Cd$_{2}$MgS$_{3}$ (space group #44) by Boltzmann equation in r2SCAN+rVV10 => ratio of coherence conductivity κ$_{c}$ to total lattice thermal conductivity κ$_{L}$ at 300 K (BTE with the r2SCAN functional) 1.20 %, κ$_{L}$ anisotropy (max/min) at 300 K from the r²SCAN phonon BTE 1.59, vdW-corrected r2SCAN phonon thermal conductivity κ$_{ph}$ in the direction of poorest heat conduction at 300 K 6.56 W/m·K, average phonon linewidth-to-frequency ratio at 300 K from the Boltzmann transport equation with r2SCAN 1.24 %, direction-averaged lattice contribution to the thermal conductivity at 300 K from Boltzmann transport theory at the r2SCAN level 8.13 W/m·K
ZrMnO$_{3}$ (space group #148) by r2SCAN with independent particles and HSE06's gap, where absorption reaches 1 per μm (remark: by direct transitions alone, 0.08 eV above the indirect gap) => absorption onset (α = 1 μm⁻¹) 4.57 eV
Zr$_{4}$N$_{5}$ (space group #87) by phonons alone in PBEsol, at 300 K => electron MFP at 300 K 4.7 nm
IrY$_{2}$O$_{6}$ (space group #14) by r²SCAN => shear elastic modulus 40 GPa, modulus of elasticity 100 GPa
Ba3AsP2 (space group P-62m), (11-20) surface by r2SCAN+rVV10 => surface energy 0.69 J/m²
Ga2Sn2S5 (space group Pna21) by HSE => computed electronic band gap 2.33 eV [observed: Ga2Sn2S5 (orthorhombic): band gap = 2.14 eV]
NdCuAl3 (space group I4mm) by r²SCAN => photon-energy span of the hyperbolic band 0.00 eV, chroma 0.0, color coordinate L* 80, a* (redness/greenness) 0.00, CIE 1976 colour parameter b* 0.0, minimum plasma frequency over polarization directions 4.04 eV
CaSi$_{2}$O$_{5}$ (space group #55) by r²SCAN => r2SCAN-calculated ε$_{inf}$ 3.21
Hf3Sn (space group Cmcm), (010) surface by r²SCAN => vacuum work function 4.15 eV
rock-salt MnO by Boltzmann equation in r2SCAN+U (remark: without scattering by spins) => r2SCAN+U Boltzmann-transport phonon thermal conductivity anisotropy factor (highest/lowest direction) at T = 300 K 1.00, smallest principal value of the lattice thermal conductivity tensor at 300 K from the Boltzmann transport equation with r²SCAN+U 14.55 W/m·K, mean phonon thermal conductivity κ$_{ph}$ at 300 K calculated using r2SCAN with a Hubbard U correction 14.55 W/m·K [observed: thermal conductivity = 11 W/(m K) (298 K)]
sphalerite ZnTe by PBE0 => net magnetization 0.00 μ_B/atom
Rh$_{6}$ScGe$_{4}$ (30$\bar{3}$1) surface (space group #187) by r²SCAN => surface energy 1.74 J/m²
quadruple perovskite Ru$_{4}$Cu$_{3}$SrO$_{12}$ by r2SCAN, from the optical spectrum => ω$_{p}$,intra 2.28 eV
Cd2GeSiP4 (space group I-4), temperature: 900, bands: hse06, carriers: holes, doping: 19 by strained cells' levels (r2SCAN, without spin-orbit coupling) => hole deformation potential Ξ$_{h}$ 1.0 eV
NaRuO4 (space group I41/a), double counting: following, bands: r2scan, kelvin: 600, wavelength: 633 by r2SCAN+DMFT at 600 K with no U on the anions, paramagnetic => lowest DMFT plasmon energy E$_{p}$ (most conductive polarization or polarization average) 0.93 eV
BaGeO3 (space group P-1) by r²SCAN => lattice thermal conductivity κ$_{a}$ at 300 K from r2SCAN BTE calculations 1.24 W/m·K, phonon thermal conductivity along b at 300 K from r²SCAN Boltzmann transport calculations 1.35 W/m·K, κ$_{L}$ along c at 300 K (r2SCAN-BTE) 1.35 W/m·K, phonon MFP at 50% of cumulative κ$_{L}$ at 300 K from the Boltzmann transport equation with r2SCAN 24.8 nm, mean κ$_{lat}$ at 300 K with no phonon–isotope scattering (r2SCAN phonon BTE) 1.38 W/m·K, four-phonon scattering fraction for heat-carrying modes at 300 K from the Boltzmann transport equation with r2SCAN 7.9 %
α-MnAs (space group P63/mmc), (10-10) surface by r²SCAN => vacuum work function 4.86 eV
SnZnCu$_{2}$Se$_{2}$S$_{2}$ (space group #31) by r²SCAN => mass density 5.17 g/cm³, energy above the convex hull of competing phases 21 meV/atom, cohesive energy (E$_{coh}$) 3.44 eV per atom
FeTaB$_{3}$ (space group #63) by r²SCAN => solar absorptivity of a planar surface 42 %, luminous transmittance in daylight (10 nm film) 20.3 %, −ε$_{1}$/ε$_{2}$ at 555 nm 0.00, spectral reflectance at 555 nm 53 %
PtS$_{2}$ (space group #166) by r2SCAN+rVV10 => atomic volume 19.9 Å³/atom [observed: PtS2 (P-3m1): volume = 18.26 Å³/atom (diffraction)]
LaGeBO5 (space group P31) by r²SCAN => ε$_{∞}$ 3.45, frequency of the softest optical mode at the Brillouin-zone center 87 cm-1, highest Γ-point phonon frequency including LO–TO splitting 1104 cm-1
BiTaO4 (space group Pnna) by r²SCAN => shear elastic modulus 49 GPa, modulus of elasticity 126 GPa
Ni$_{2}$SiO$_{4}$ spinel by HSE => highest Γ-point phonon frequency without LO–TO splitting (HSE06) 845 cm-1, HSE06-calculated scattering efficiency S of the strongest Raman band above 50 cm⁻¹ 20.3 10⁻⁹ per cm and steradian, total Raman scattering efficiency above 50 cm⁻¹ (HSE06, LO modes excluded) 27.0 10⁻⁹ per cm and steradian, area of the most intense Raman band as a percentage of the total spectral area (HSE06) 75 %, HSE06 Raman shift of the most intense line 845 cm-1 [observed: highest zone-centre phonon = 848 cm⁻¹ (Raman)]
ZrSr$_{6}$O$_{8}$ (space group #225) by Boltzmann equation in r2SCAN => ratio of coherence conductivity κ$_{c}$ to total lattice thermal conductivity κ$_{L}$ at 300 K (BTE with the r2SCAN functional) 7.66 %, κ$_{L}$ anisotropy (max/min) at 300 K from the r²SCAN phonon BTE 1.00, lattice thermal conductivity along the least conductive direction at 300 K (BTE, r2SCAN) 4.79 W/m·K, average phonon linewidth-to-frequency ratio at 300 K from the Boltzmann transport equation with r2SCAN 2.92 %, average lattice thermal conductivity at 300 K (r2SCAN) 4.79 W/m·K
IrLa$_{4}$Se$_{3}$ (space group #166) by r2SCAN+rVV10 => atomic volume 28.0 Å³/atom
Tl4PbSe3 (space group I4/mcm) by r2SCAN+rVV10 => mass density 9.27 g/cm³, energy above the convex hull of competing phases 8 meV/atom, cohesive energy (E$_{coh}$) 3.06 eV per atom [observed: Tl4PbSe3 (tetragonal, P4/ncc): density = 9.05 g/cm³ (experimental density)]
KTaO(P2O7) (space group P21/c) by r²SCAN => mass density 3.80 g/cm³, energy above the convex hull of competing phases 32 meV/atom, cohesive energy (E$_{coh}$) 5.83 eV per atom
TiCuTlS$_{3}$ (space group #63) by r2SCAN+rVV10 => atomic volume 19.6 Å³/atom
GaMgF$_{5}$ (001) surface (space group #15) by r²SCAN => surface energy 0.41 J/m²
Y9Mg4Co (space group P63/mmc) by r²SCAN => mass density 4.00 g/cm³, energy above the convex hull of competing phases -12 meV/atom, cohesive energy (E$_{coh}$) 3.57 eV per atom, DOS at the Fermi level 0.67 per eV per atom
Co4ZnGa11 (space group P2/m) by r²SCAN (remark: without scattering by electrons; metallic, and in good metals electrons carry most of the heat; the lattice part leaves out scattering by electrons, so may be too high) => lattice thermal conductivity κ$_{a}$ at 300 K from r2SCAN BTE calculations 2.52 W/m·K, phonon thermal conductivity along b at 300 K from r²SCAN Boltzmann transport calculations 1.73 W/m·K, κ$_{L}$ along c at 300 K (r2SCAN-BTE) 2.42 W/m·K, mean κ$_{lat}$ at 300 K with no phonon–isotope scattering (r2SCAN phonon BTE) 2.23 W/m·K, lattice contribution to the thermal conductivity at 300 K, maximized over direction (Boltzmann equation, r2SCAN functional) 2.55 W/m·K
Al$_{2}$Co$_{2}$Si (space group #164) by r2SCAN, from the optical spectrum => ω$_{p}$,intra 5.02 eV